AgCNS (C2/c), +2.25% shear strain between [100] and [010] by HSE => calculated minimum direct band gap 3.821 eV
C<sub>16</sub>H<sub>4</sub>Cl<sub>4</sub>N<sub>4</sub> (P-1), +0.5% biaxial strain in the (001) plane by HSE06+D3(BJ) => calculated minimum direct band gap 2.370 eV, strain energy E<sub>s</sub> 0.049 meV/atom, mean in-plane stress σ<sub>∥</sub> (positive = tensile) 0.107 GPa
ZnSc<sub>2</sub>SnO<sub>6</sub> (R3) by QSGW => calculated minimum direct band gap 6.117 eV
C<sub>8</sub>H<sub>4</sub>As<sub>2</sub> (P2<sub>1</sub>/c) by LDA => calculated minimum direct band gap 1.714 eV
HfZr<sub>3</sub>S<sub>3</sub>Se<sub>5</sub> (Cm) by HSE06+D3(BJ) => calculated minimum direct band gap 1.225 eV
hcp Ar (P6<sub>3</sub>/mmc) by HSEsol => calculated minimum direct band gap 10.17 eV [experimental value: Ar (Fm-3m): band gap = 14.16 eV (limit of the j=3/2 exciton series)]
C30H12O4 (P-1), at 6 GPa by optB86b-vdW => calculated minimum direct band gap 1.300 eV [experimental value: C30H12O4 (P-1): optical gap = 2.2 eV (film, UV-vis absorption onset)]
MgZn2Cl6 (C2/m), -2.25% biaxial strain in the (001) plane, other dimensions held by PBE0 => calculated minimum direct band gap 6.915 eV
Li<sub>2</sub>CaPbCl<sub>6</sub> (R3) by GGA-PBEsol => calculated minimum direct band gap 4.033 eV
C6F4I2 (P21/c) by HSE06+D3(BJ) => calculated minimum direct band gap 4.033 eV, harmonic average of the effective mass of holes over crystal directions 1.785 m_e
MnAlB (C2/m) by HSE => calculated minimum direct band gap 1.315 eV, Hill shear modulus 147.2 GPa, VRH-averaged elastic modulus E 356.3 GPa, Voigt-Reuss-Hill Poisson ratio ν<sub>VRH</sub> 0.210, polycrystalline longitudinal sound velocity 8.895 km/s, speed of sound (shear waves, polycrystal) 5.386 km/s
CuAlTe<sub>2</sub> (I-42d) by HSE12s => calculated minimum direct band gap 2.350 eV [experimental value: band gap = 2.06 eV]
Ag<sub>2</sub>CdGeSe<sub>3</sub>Te (Cm) by GW (G0W0@r²SCAN) => calculated minimum direct band gap 0.589 eV
WMo2S4Se2 (P3m1) by HSE06+D3(BJ) => calculated minimum direct band gap 1.072 eV
C<sub>4</sub>H<sub>9</sub>PO<sub>4</sub>S (Pc), +3% uniaxial strain along [001] by LDA => calculated minimum direct band gap 4.002 eV
Ba2Bi2O5 (Ima2), -1.5% biaxial strain in the (001) plane by HSE => calculated minimum direct band gap 2.478 eV, strain energy E<sub>s</sub> 4.000 meV/atom, mean in-plane stress σ<sub>∥</sub> (positive = tensile) -2.042 GPa